First-principles data

Within vdW-DF2, cubic TiGaRuIr (space group F-43m, cubic) (superlattice with 1/1 periodicity) (remark: doubtful: it includes the strain energy of another functional's geometry) is found to have a formation enthalpy of -0.60 eV/atom. trigonal ordered RbIn0.5Ga0.5AsH (space group P3m1, trigonal) (superlattice with 1/1 periodicity) was studied in DFT-HSE06, where its ρ_calc equals 4.208 g/cm3, its average nearest-neighbor distance equals 2.211 Å, its cell length a equals 4.224 Å, its cell parameter along the c axis equals 12.96 Å, its nearest-neighbor distance averaged over Ga atoms equals 1.638 Å and its nearest-neighbor distance averaged over In atoms equals 1.830 Å. Within DFT-r2SCAN, Zr2Si (space group P4/nmm) is found to have a bulk modulus B of 122 GPa. orthorhombic NbRuIrCu (space group Pmmm, orthorhombic) was studied in mBEEF, where its density of states within about 0.4 eV of the Fermi energy equals 0.737 states/eV per atom. Measurements on SrSiO3 (monoclinic) find a refractive index of 1.637 (at 589 nm, larger of two listed indices). Within DFT-PBEsol, SrSiO3 (space group Pm-3m) is found to have an absorption edge at α = 10 μm⁻¹ of 6.623 eV, a reflectivity at 589 nm of 11.83 %, a n at 589 nm of 2.048, an absorption index k at 589 nm of 0.000, a n at 193 nm of 2.399 and an absorption index k at 193 nm of 0.124. When CuScS2 (P3m1) is measured, the band gap is 1.8 eV (optical absorption). Within DFT (LDA), tetragonal CuScS2 (space group I-42d, tetragonal) is found to have a calculated band gap of 1.16 eV. In the lab, HfB2 (P6/mmm) shows a Poisson's ratio of 0.12 (AlB2 type) and a Debye temperature of 499 K (calorimetric, low-temperature heat capacity). hexagonal HfB2 was studied in DFT-PBEsol, where its elastic stiffness constant C33 equals 468.9 GPa, its elastic stiffness constant C44 equals 276.7 GPa, its polycrystalline Poisson's ratio ν (Hill average) equals 0.133, its v_L (polycrystal) equals 7.273 km/s, its transverse elastic wave velocity in the polycrystal equals 4.734 km/s and its Debye temperature (elastic) equals 723.8 K. tetragonal ordered MgAgAs0.5P0.5 (space group P4mm, tetragonal) (superlattice with 1/1 periodicity) was studied in PET-OMAD-S (machine-learned potential), where its formation enthalpy equals -0.31 eV/atom.